First-principles data

Formula & Symmetry & System & Functional & Result & measured \\
\hline
Na3TeO3F3 & R3 & at 12 GPa & r²SCAN & mean atomic volume 11.3 Å^3/atom & - \\
Ni3InAl2 & P4/mmm & - & GGA-PBEsol & incompressibility 158 GPa & - \\
Pb4 Se2 Sn1 Te3 & R3m & ε$_{biax}$ = -4.5% in the (0001) plane, all other strains zero & GGA-PBEsol & min. optical phonon freq. at Γ (imag. as negative) 39.55 cm⁻¹ & - \\
LiHSe (lithium hydrogen selenide) & Ama2 & - & PET-MAD-S 1.6 (machine-learned potential) & mean atomic volume 18.2 Å^3/atom & - \\
rutile-type zirconium oxide & P4$_{2}$/mnm & - & LDA & mean atomic volume 12.3 Å^3/atom & ZrO2 (P21/c): volume = 11.70 Å³/atom (diffraction) \\
ordered Ta$_{0.5}$Nb$_{0.5}$SiC$_{2}$ & P3m1 & under biaxial strain of -1.5% in the (10-10) plane & r²SCAN & min. optical phonon freq. at Γ (imag. as negative) 68.83 cm⁻¹ & - \\
CrTiSi2C4 & P3m1 & - & GGA-PBEsol & incompressibility 197 GPa & - \\
ordered MgAgGaSe$_{1.5}$S$_{1.5}$ & P1 & - & r²SCAN & average electron effective mass 0.19 mₑ & - \\
cubic BaF2 & Fm-3m & - & optB88-vdW & calculated E$_{g}$ 6.65 eV & band gap = 10.5 eV \\
HfSeH2 & R3m & - & r²SCAN & mean atomic volume 11.9 Å^3/atom & - \\
Ag1 In1 O4 Sn1 & I-4 & - & rVV10 & E$_{f}$ -1.15 eV per atom & - \\
TlSnCl$_{3}$ (thallium tin trichloride) & R-3 & - & rVV10 & elastic stiffness constant C$_{11}$ 22.40 GPa; elastic stiffness constant C$_{12}$ 18.20 GPa; elastic stiffness constant C$_{13}$ 9.85 GPa; elastic stiffness constant C$_{33}$ 15.44 GPa; elastic stiffness constant C$_{44}$ 2.50 GPa & - \\